## Pt8Mn5Fe3 [No. 38]
PET-OMat-S (machine-learned potential) results
remark: not the ground state
atomic volume: 14.6 Å³/atom

## HgCs2Se2 [No. 55]
DFT (r2SCAN) results
effective mass of electrons: 0.48 m_0

## Sn4Cu2AuCo [No. 156]
DFT (LDA) results
calculated VBM–CBM gap: 0.00 eV

## Co2Ni3Si10 [R-3m], +0.8% biaxial strain in the (0001) plane
SevenNet-l3i5 (machine-learned potential) results
atomic volume: 13.2 Å³/atom

## CoRu3 [No. 44], uniaxially strained by +3% along [010], zero transverse strain
DFT-PBEsol results
density of states within about 0.2 eV of the Fermi energy: 1.085 states/eV per atom
mean magnitude of the group velocity on the Fermi surface: 3.907 10⁵ m/s
spin polarisation near the Fermi level: 3.96 %
largest local spin magnetic moment μ_spin: 0.836 Bohr magnetons
strain energy: 20.15 meV per atom
uniaxial stress (tension positive): 16.53 GPa

## TiAl (titanium aluminide) [No. 47], P4/mmm ordered phase
PET-OMat-S (machine-learned potential) results
atomic volume: 16.2 Å³/atom

## ScInO3 [No. 167]
DFT (r2SCAN) results
calculated smallest direct gap: 2.556 eV

## ZnGeCSe [No. 24]
WC results
atomic volume: 16.9 Å³/atom

## CuPt-ordered GaP0.5As0.5
DFT (LDA) results
atomic volume: 20.9 Å³/atom

## BaSrNb2O6 [P4/mmm]
DFT-PBE results
remark: doubtful
density of states within about 0.2 eV of the Fermi energy: 0.252 states/eV per atom

## hexagonal molybdenum phosphide, -1% biaxial strain parallel to (10-10)
PET-OMAD-S (machine-learned potential) results
atomic volume: 13.9 Å³/atom
expt.: unstrained MoP (P-6m2): volume = 14.35 Å³/atom (diffraction)

## Sc3BBi [No. 221]
r2SCAN+rVV10 results
remark: doubtful: differences from other cells or methods may come from unequal k-meshes, smearings or other settings
G_VRH: 68.00 GPa
VRH Young's modulus: 160.6 GPa
C11: 192.6 GPa
C12: 29.45 GPa
C44: 60.19 GPa
VRH Poisson's ratio: 0.181

## Ge3Sn [P-3m1], -1.6% biaxial strain in the (0001) plane
DFT-PBEsol results
remark: without LO-TO splitting
highest phonon wavenumber at q = 0 (without LO–TO splitting): 279 cm-1

## fcc silver
DFT (r2SCAN) results
atomic volume: 17.3 Å³/atom
expt.: volume = 17.05 Å³/atom (293 K, diffraction)

## Sn2GeC [No. 156]
PET-MAD-S 1.6 (machine-learned potential) results
lowest ω_opt(Γ) (< 0 if imaginary): 36.96 cm-1

## cubic Sn3Y, -3.6% strain applied along the [111] axis
DFT-PBE results
remark: without LO-TO splitting
highest phonon wavenumber at q = 0 (without LO–TO splitting): 156 cm-1

## Pd2GeSi [P21], +1.5% biaxial strain in the (100) plane
PET-OMAD-S (machine-learned potential) results
strain energy: 2.480 meV per atom
⟨σ_∥⟩ (tension positive): 1.775 GPa

## Zn2HgO3 [No. 146]
DFT-PBEsol results
atomic volume: 13.5 Å³/atom

## WNb3O8 [No. 12]
DFT (r2SCAN) results
atomic volume: 11.6 Å³/atom

## ZnSnO2 [Imma]
SevenNet-0+D3(BJ) (machine-learned potential) results
remark: without LO-TO splitting
highest phonon wavenumber at q = 0 (without LO–TO splitting): 501 cm-1

## Ga2Se2Te [No. 160]
LDA (VWN) results
density of states within about 0.2 eV of the Fermi energy: 0.303 states/eV per atom

## delta′-niobium nitride
DFT-PBEsol results
atomic volume: 10.4 Å³/atom
expt.: volume = 10.55 Å³/atom (diffraction)

## ZnSiN2 [P-6m2]
PBE+D3(BJ) results
density of states within about 0.2 eV of the Fermi energy: 0.273 states/eV per atom
mean magnitude of the group velocity on the Fermi surface: 5.004 10⁵ m/s

## VZrSi [No. 129], applied [001]–[100] shear of +4.5%
DFT (r2SCAN) results
density of states within about 0.2 eV of the Fermi energy: 0.454 states/eV per atom